Computed values

In5Se8 in F-43m, No. 216 by Meep, on r²SCAN+rVV10 => wire-grid polarizer extinction ratio at 193 nm 23.6 dB, WGP transmission T (λ = 193 nm) 29 %
F5Tl3 in Pnma, No. 62 by r²SCAN0 => ε_inf 2.97, lowest zone-centre optical mode frequency -22 cm-1, maximum zone-center phonon frequency with LO-TO splitting 519 cm-1
orthorhombic indium monosulfide in Pnnm, No. 58 by HSE06 hybrid DFT => theoretical band gap 1.8 eV; vs lab value: band gap = 1.9 eV (orthorhombic)
μ-Co7Ta6 by r²SCAN+rVV10 => cell volume per atom 13 Å3/atom
Cu2BeSiS4 in I-42m by an optimally tuned hybrid (PBE-based) => tuned short-range exact-exchange mixing parameter 24.3 %, Wannier spread Ω of the orbital used for tuning 3.42 Å²
B3BiCd4O10 in Cm, No. 8 by HSE06 hybrid DFT => cell volume per atom 12 Å3/atom; vs lab value: volume = 12.21 Å³/atom (293 K, diffraction)
Al2Co3Fe(001) surface in P4/mmm, No. 123 by r²SCAN+rVV10 => surface energy per unit area 2.9 J m-2
ordered ZnTe0.25Se0.5S0.25 in I-42m, No. 121 by Boltzmann equation in r²SCAN => wave-like tunneling fraction of the lattice thermal conductivity at 300 K from the Boltzmann transport equation with r2SCAN 0.98 %, max/min LTC anisotropy at 300 K (DFT-r2SCAN + BTE) 1.04, lowest directional κ_L at 300 K (r2SCAN, phonon BTE) 12.45 W/m-K, mean relative phonon linewidth at 300 K (BTE, r2SCAN) 1.19 %, avg. lattice thermal conductivity (LTC) at 300 K with the r2SCAN meta-GGA 12.6 W/m-K